| crystal | space group | case | method | remark | result | experimental value |
|---|---|---|---|---|---|---|
| rock-salt EuS | Fm-3m | - | optB88-vdW | - | TO phonon at Γ 206 cm⁻¹ | zone-centre TO phonon = 186.5 cm⁻¹ (cubic, 2 K, IR measurement) |
| rock-salt LiBr | - | - | r²SCAN | of the electrons alone, at long wavelengths | refractive index 1.79; birefringence 0.000 | refractive index = 1.778 (cubic, single crystal, at 1000 nm, 298 K) |
| wurtz-kesterite Li$_2$ZnSnSe$_4$ | - | r²SCAN-relaxed geometry | G0W0@HSE06 | - | computed least direct gap 3.30 eV | band gap = 2.0 eV (powder, diffuse reflectance) |
| LiN3 | C2/m | - | revPBE | - | elastic constant C33 127 GPa; elastic constant C44 4.7 GPa; elastic constant C66 8.4 GPa | - |
| stibnite (Sb$_2$S$_3$) | - | - | AM05 | - | isotropic shear modulus 13.1 GPa; isotropic Young's modulus 32.3 GPa; isotropic Poisson's ratio 0.232; elastic constant C11 16.6 GPa; elastic constant C12 10.1 GPa; elastic constant C13 8.0 GPa | - |
| orthorhombic Sr$_2$Si$_5$N$_8$ | Pmn2$_1$ | - | HSE06+D3 | - | volume 12 Å³ per atom | - |
| CrP4 | C2/c | - | BLYP | - | lattice constant a 5.301 Å; lattice constant b 11.013 Å; lattice constant c 6.048 Å; cell angle β 111.42 degrees | a = 5.192, b = 10.761, c = 5.77 Å (powder X-ray diffraction, on the paper's own axes) |
| auricupride (Cu$_3$Au) | - | - | rev-vdW-DF2 | - | isotropic shear modulus 47.0 GPa; isotropic Young's modulus 127 GPa; isotropic Poisson's ratio 0.357; elastic constant C11 185 GPa; elastic constant C12 130 GPa; elastic constant C13 130 GPa | C11 = 190.7 GPa (single crystal), C12 = 135 GPa (L1_2, single crystal, 298 K); Cu3Au (fcc, Fm-3m): Young's modulus = 114.74 GPa (polycrystal) |
| cubic Cr$_3$Si | Pm-3n | - | B3LYP | in its own antiferromagnetic order | magnetic moment 0.0 μB per atom | - |
| trigonal TiBr$_2$ | P-3m1 | - | MS2 | - | spin moment of Ti 1.56 μB | - |
| tetragonal NaYTe$_4$O$_{10}$ | P4$_2$/nbc | - | optB86b-vdW | - | formation energy -1.7 eV per atom | - |
| rock-salt EuTe | - | - | optB88-vdW | - | isotropic shear modulus 25.0 GPa; isotropic Young's modulus 61.1 GPa; isotropic Poisson's ratio 0.224; elastic constant C11 100 GPa; elastic constant C12 5.2 GPa; elastic constant C13 5.2 GPa | C11 = 93.6 GPa (single crystal, 77.6 K, ultrasonic velocities), C12 = 6.7 GPa (77.6 K) |
| C15 TaCo2 | Fd-3m | - | AM05 | - | formation energy -0.3 eV per atom | - |
| antifluorite Na2Se | Fm-3m | - | HSE06 | - | computed band gap 3.0 eV | - |
| β-RuP4 | P-1 | - | HSE06 | - | volume 15 Å³ per atom | volume = 15.44 Å³/atom (diffraction) |
| Ni3S4 | Fd-3m | - | vdW-DF2 | - | spin moment of Ni 0.00 μB | - |
| rock-salt VO | Fm-3m | - | RPBE | - | formation energy -1.5 eV per atom | formation enthalpy = -418 kJ/mol (298 K) |
| thenardite (Na2SO4) | Fddd | - | r²SCAN+D4 | - | volume 12 Å³ per atom | volume = 12.67 Å³/atom (diffraction) |
| tetragonal BiOI | P4/nmm | - | r²SCAN+rVV10 | the highest of several in any direction | LO phonon at Γ 498 cm⁻¹ | - |
| ZnTa2O6 | P42/mnm | - | B3LYP | - | computed least direct gap 4.70 eV | ZnTa2O6 (Pbcn): band gap = 4.36 eV |
| åkermanite (Ca$_2$MgSi$_2$O$_7$) | - | - | revPBE+D3 | - | bulk modulus 90 GPa | bulk modulus = 99 GPa (powder, synchrotron X-ray diffraction below about 1.7 GPa) |
| orthorhombic Cs$_2$Hg$_3$S$_4$ | Ibam | - | HSE06 | - | lattice constant a 6.392 Å; lattice constant b 11.787 Å; lattice constant c 14.631 Å | a = 6.278, b = 11.601, c = 14.431 Å (293 K, diffraction, on the paper's own axes) |
| Rb2ZrF6 | P-3m1 | - | LDA | - | formation energy -3.6 eV per atom | - |
| almandine (Fe$_3$Al$_2$Si$_3$O$_{12}$) | - | - | BEEF-vdW | - | formation energy -2.3 eV per atom | formation enthalpy = -1267.2 kcal/mol (almandine) |
| orthorhombic YF$_3$ | Pnma | - | PBE0 | - | formation energy -4.3 eV per atom | formation enthalpy = -1718 kJ/mol (at 298 K) |
| tetragonal SrCu$_2$O$_2$ | I4$_1$/amd | - | r²SCAN0 | - | computed least direct gap 4.13 eV | optical gap = 3.3 eV (tetragonal, direct, approximate) |
| Bi12GeO20 | I23 | - | rVV10 | - | elastic constant C33 120 GPa; elastic constant C44 25.7 GPa; elastic constant C66 25.7 GPa | C44 = 25.5 GPa (single crystal, constant electric field) |
| ZrSi2 | Cmcm | - | vdW-DF3-opt2 | - | isotropic shear modulus 97.8 GPa; isotropic Young's modulus 234 GPa; isotropic Poisson's ratio 0.197; elastic constant C11 240 GPa; elastic constant C12 78.4 GPa; elastic constant C13 88.9 GPa | Young's modulus = 262.82 GPa (293 K), Poisson's ratio = 0.22 |
| orthorhombic K$_4$Nb$_6$O$_{17}$ | Pna2$_1$ | - | PET-MAD, harmonic, on a structure that the potential relaxed and DFT didn't | without LO-TO splitting | highest zone-center phonon 907 cm⁻¹ | - |
| MnP-type PtGe | - | - | MS2 | - | lattice constant a 5.712 Å; lattice constant b 3.693 Å; lattice constant c 6.065 Å | a = 5.75, b = 3.72, c = 6.11 Å (powder, X-ray diffraction, on the paper's own axes) |
| wurtzite-derived BeSiN$_2$ | - | - | vdW-DF2 | - | volume 9 Å³ per atom | volume = 8.36 Å³/atom (diffraction) |
| Cu2O(SO4) | C2/m | - | revTPSS | - | volume 12 Å³ per atom | volume = 11.94 Å³/atom (diffraction) |